First-principles data

formula  space group  case  theory  remark  volume [Å³/atom]  experiment
monoclinic AuIn2Sb3  Cm, #8  atomic ordering with Cm symmetry  PET-OMat-S (machine-learned potential)  -  34  -
monoclinic InGe2TaTe8  Cm, #8  -  rev-vdW-DF2  -  31  -
Pb4SSe3  R-3m  +1% uniaxial strain along [11-20]  SevenNet-0 (machine-learned potential)  -  29  -
tetragonal tungsten disilicide  I4/mmm, #139  -0.75% [100] uniaxial strain  PBE  -  14  unstrained WSi2 (I4/mmm): volume = 13.48 Å³/atom (diffraction)
orthorhombic lithium tetraiodoaluminate (LiAlI4)  Pban, #50  -  PBE+D3(BJ)  -  37  -
B2 FeCo  Pm-3m, #221  at 15 GPa  PBE  -  11  FeCo (Pm-3m) at ambient pressure: volume = 11.66 Å³/atom (diffraction)
alpha-zinc thioaluminate  -  -  PBE  -  18  volume = 17.88 Å³/atom (diffraction)
Ga2AlPAs2  I-4m2  -2.4% biaxial strain in the (100) plane  PBEsol+D3(BJ)  -  21  -
rhombohedral Sn2SSe  R-3m, #166  R-3m ordered phase, 12% dissimilar pairs  PBEsol  -  25  -
CdI2-type magnesium bromide  P-3m1, #164  -  PBE+D3  -  27  -
orthorhombic AuSe2NbO7  Cmcm, #63  -  PBE+D3(BJ)  -  14  -
tetragonal SnCdSSe  P4/mmm, #123  -  PBE  -  24  -
trigonal InCu2ScO4  P-3m1, #164  -  WC  -  13  -
LiLa2RuO6  P21/c  -2.25% biaxial strain in the (010) plane  PET-OMat-S (machine-learned potential)  -  12  unstrained LiLa2RuO6 (P21/c): volume = 12.20 Å³/atom (diffraction)
hcp copper  P63/mmc, #194  +2% (0001) biaxial strain  PBEsol  -  12  unstrained Cu (Fm-3m): volume = 11.81 Å³/atom (diffraction)
cubic antimony (Sb)  Pm-3m, #221  -  PBEsol  -  29  volume = 31.55 Å³/atom (diffraction)
cubic Ga2IrLi  Fm-3m, #225  -  PET-MAD-S 1.6 (machine-learned potential)  -  14  volume = 13.53 Å³/atom (diffraction)
Cu2NI  I-4m2  at 8 GPa  PET-OMAD-S (machine-learned potential)  -  18  -
K2Hg3Ge2S8  C2  -  r²SCAN+D3(BJ)  -  26  volume = 25.76 Å³/atom (293 K, diffraction)
trigonal Cr5Te8  P-3m1, #164  +1% (0001) biaxial strain  PET-OMat-S (machine-learned potential)  -  25  -
CdHgBe2S4  P3m1  -  PET-OMat-S (machine-learned potential)  -  20  -
cubic ZnMg  Fd-3m, #227  -  r2SCAN  -  17  -
rhombohedral SbBiSe2Te  R3m, #160  -  PBE+D3(BJ)  -  29  -
MnAuSb  P4/nmm  -  PBEsol  not the ground state  20  MnAuSb (F-43m): volume = 21.58 Å³/atom (diffraction)